Simulation summary

Crystal  Symmetry  System  Functional  V/N [Å^3/atom]  experiment
Cd3ZnTe4  R3m  -  Stillinger-Weber (force field)  32  -
Ga7P4As3  R3m  -  r2SCAN  21  -
epsilon-Ag3Sn  Pmmn  +2% biaxial strain in the (001) plane  r2SCAN  19  unstrained Ag3Sn (Pmmn): volume = 18.49 Å³/atom (diffraction)
TaTi3Au2  Amm2  -  vdW-DF-cx  17  -
C54 TiSi2  Fddd  -3.6% biaxial strain in the (001) plane  LDA  13  unstrained TiSi2 (Fddd): volume = 14.14 Å³/atom (diffraction)
ruthenium tungsten aluminum nitride (RuW2AlN4)  P3m1  -  r2SCAN+SOC  11  -
Al2Ga2InP3Sb2  Cm  -  r2SCAN+D3(BJ)  24  -
Y2PdZnO6  R-3  -  HSE06  12  -